Simulation summary

Crystal & Space group & Case & experiment & Method & V/N [Å^3/atom] \\
\hline
CaAgSeBr & R-3m & - & - & LDA & 24.5 \\
InScFr$_{2}$I$_{6}$ & No. 225 & - & - & HSE06 & 48.4 \\
Pb3CdSSe3 & Imm2 & - & - & rVV10 & 28.2 \\
WSrBa$_{2}$O$_{6}$ & No. 12 & - & - & r2SCAN & 15.8 \\
La2Hf2O7 & C2/m & - & - & r2SCAN+D3(BJ)-ATM & 17.9 \\
Bi$_{3}$Mg$_{2}$As & No. 5 & - & - & HSE06 & 30.7 \\
InGa2BAs4 & R3m & -1.6% biaxial strain in the (0001) plane & - & HSE06 & 21.4 \\
ZnMoO4 & I41/a & at 8 GPa & ZnMoO4 (P-1) at ambient pressure: volume 14.27 Å³/atom (diffraction) & PBEsol & 10.1 \\
Al$_{3}$AuP$_{4}$ & No. 156 & - & - & WC & 20.6 \\
ordered Hg$_{0.25}$Zn$_{0.75}$S$_{0.25}$Te$_{0.75}$ & No. 156 & ε$_{biax}$ = +0.8% in the (10$\bar{1}$0) plane & - & revPBE0 & 29.0 \\
RuPSe & No. 14 & P = 12 GPa & - & rev-vdW-DF2 & 15.7 \\
CoFeTiSi & No. 216 & - & - & PBEsol & 11.3 \\